{"compound": "ordered AlSe0.5S0.5", "space_group": "P-6m2", "system": "under biaxial strain of +2.25% in the (0001) plane", "method": "revPBE+D3(BJ)", "energy relative to the unstrained cell [meV/atom]": 8.844, "mean in-plane stress, positive in tension [GPa]": 2.781}
{"compound": "GaN", "space_group": "P63/mmc", "method": "LDA", "volume [Å³/atom]": 9.5, "measured": "GaN (P63mc): volume = 11.52 Å³/atom (diffraction)"}
{"compound": "Fe3C (iron carbide)", "space_group": "Pnma", "system": "under biaxial strain of -0.75% in the (100) plane", "method": "PBEsol", "remark": "doubtful", "strain normal to the (100) plane [%]": 0.551}
{"compound": "Al2Ga3InN6", "space_group": "Cm", "system": "uniaxial strain ε = +2% along [010]", "method": "HSE06@PBE", "calculated smallest direct gap [eV]": 3.031}
{"compound": "CuMg3Cl8", "system": "2D form", "method": "PBE", "work function [eV]": 6.84}
{"compound": "cubic perovskite cesium lead iodide", "method": "PET-MAD-S 1.6 (machine-learned potential)", "longitudinal speed of sound in a polycrystal [km/s]": 2.312, "transverse speed of sound in a polycrystal [km/s]": 1.238, "elastic Debye temperature [K]": 110.9}
{"compound": "Al2ScLaO6", "space_group": "P4/nbm", "method": "MACE-MPA-0 (machine-learned potential)", "remark": "without LO-TO splitting", "highest zone-center phonon frequency [cm-1]": 873}
{"compound": "TiZrSr2O6", "space_group": "I4/m", "system": "+1% [001] uniaxial strain, lateral dimensions fixed", "method": "PBEsol", "energy relative to the unstrained cell [meV/atom]": 1.371, "uniaxial stress, positive in tension [GPa]": 3.345}
{"compound": "Sn (tin)", "space_group": "P6_3/mmc", "system": "under biaxial strain of +0.8% in the (11-20) plane", "method": "PET-MAD-S 1.6 (machine-learned potential)", "volume [Å³/atom]": 36.0, "measured": "unstrained Sn (I41/amd): volume = 27.06 Å³/atom (298 K, diffraction)"}
{"compound": "ordered CuTe0.5Se0.5", "space_group": "P-6m2", "system": "under biaxial strain of -1% in the (0001) plane", "method": "revPBE", "density of states within about 0.2 eV of the Fermi level [states/eV per atom]": 0.620, "energy relative to the unstrained cell [meV/atom]": 0.982, "mean in-plane stress, positive in tension [GPa]": -0.792}
{"compound": "TiHfSr3O7", "space_group": "I4mm", "system": "uniaxial strain ε = -0.75% along [001]", "method": "PBEsol", "volume [Å³/atom]": 13.6}
{"compound": "TaHfC", "space_group": "R3m", "method": "MS2", "remark": "doubtful: it includes the strain energy of another functional's geometry", "formation energy [eV/atom]": -0.57}
{"compound": "Sn2Hf4SiGeO16", "space_group": "P-4m2", "system": "+1.6% [110] uniaxial strain, lateral dimensions fixed", "method": "r2SCAN", "calculated band gap [eV]": 3.80}
{"compound": "B3Al2Sb5", "space_group": "I-4m2", "system": "under biaxial strain of -0.5% in the (001) plane", "method": "PBE", "energy relative to the unstrained cell [meV/atom]": 0.481, "mean in-plane stress, positive in tension [GPa]": -0.669}
{"compound": "MnSi2 (manganese disilicide)", "space_group": "Fm-3m", "method": "PBE", "density of states within about 0.2 eV of the Fermi level [states/eV per atom]": 0.684, "mean Fermi velocity [10⁵ m/s]": 4.686, "spin polarisation near the Fermi level [%]": -32.25, "largest spin moment on one atom [μB]": 1.563, "energy relative to the I4/mcm structure [meV/atom]": 177.5}
{"compound": "Ag6AsPO8", "space_group": "P23", "system": "at 12 GPa", "method": "PBE+D3", "volume [Å³/atom]": 12.9}
{"compound": "Hg (mercury)", "space_group": "P6/mmm", "system": "uniaxial strain ε = +0.8% along [0001]", "method": "LDA", "remark": "doubtful", "density of states within about 0.2 eV of the Fermi level [states/eV per atom]": 0.168}
{"compound": "GaAl3N4", "space_group": "P3m1", "system": "-0.5% biaxial strain in the (0001) plane", "method": "PBEsol", "volume [Å³/atom]": 10.6}
{"compound": "NbTiCa2O6", "space_group": "P4/mmm", "system": "at the lattice parameters of Pb2TiNbO6", "method": "revTPSS", "calculated band gap [eV]": 0.00}
{"compound": "LaBa2SbO6", "space_group": "C2/m", "method": "TPSS", "remark": "doubtful: it includes the strain energy of another functional's geometry", "energy relative to the R-3 structure [meV/atom]": -0.03}
{"compound": "ordered Ge0.125Si0.875", "space_group": "Cm", "system": "initial structure: P1", "method": "PBEsol", "volume [Å³/atom]": 20.4}
{"compound": "Ba3B2As4", "space_group": "P2_12_12_1", "system": "at 2 gigapascals", "method": "PBEsol", "hole mass (harmonic mean over directions) [m_e]": 1.742}
{"compound": "rhombohedral LaAlO3", "space_group": "R-3c", "method": "HSE06", "calculated band gap [eV]": 5.54, "measured": "band gap = 5.6 eV (single crystal, optical measurement)"}
{"compound": "Y4Sb2Te3", "space_group": "P-43m", "system": "at 2 gigapascals", "method": "r2SCAN", "lattice constant a [Å]": 7.008, "density [g/cm³]": 4.737, "mean distance to the nearest neighbour [Å]": 3.001, "shortest distance from Sb to its first shell of neighbours [Å]": 2.975, "longest distance from Sb to its first shell of neighbours [Å]": 3.095, "change in volume [%]": -7.005}